First-principles data

Formula, Space group, Case, Functional, Cell volume per atom [Å³ per atom], measured
MgZnSn2O6, #146, -1.2% biaxial strain in the (0001) plane, PBEsol, 11.2, -
SnGeSe2, #26, +1% uniaxial strain along [100], rev-vdW-DF2, 25.4, -
K2PbPBr, Cmmm, -, PET-OMAD-S (machine-learned potential), 34.3, -
Ni3AgCu2Sn2, Pmm2, -, PET-OMat-S (machine-learned potential), 14.4, -
La2PbHfO6, #148, -, PBEsol, 15.9, -
NiMn6SnO12, Cm, -, PBE+U, 10.7, -
alpha-cristobalite SiO2, -, -, PBE+D3, 14.2, "volume 14.40 Å³/atom (338 K, diffraction)"
Hg2SeTe, #160, -1% uniaxial strain along [0001], Stillinger-Weber (force field), 30.7, -
CsLiCoF4, #14, -, PBE+U, 19.2, -
Mo2SSe2Te, #6, -3% uniaxial strain along [010], PET-OMat-S+D3(BJ) (machine-learned potential), 19.9, -
Be5CdO6, Cm, -, LDA, 8.1, -
MnFe2Co, #12, -2.4% uniaxial strain along [100], MEAM (force field), 11.6, -
CaF2-type CoSi2, -, at 10 GPa, LAK, 12.1, CoSi2 (Fm-3m) at ambient pressure: volume 12.87 Å³/atom (diffraction)
Zr3Ti3Hg2, #155, -, vdW-DF-C09, 18.8, -
TiNbRu2, #123, -, revPBE, 15.5, -
W4CS, #119, -, PBE, 14.1, -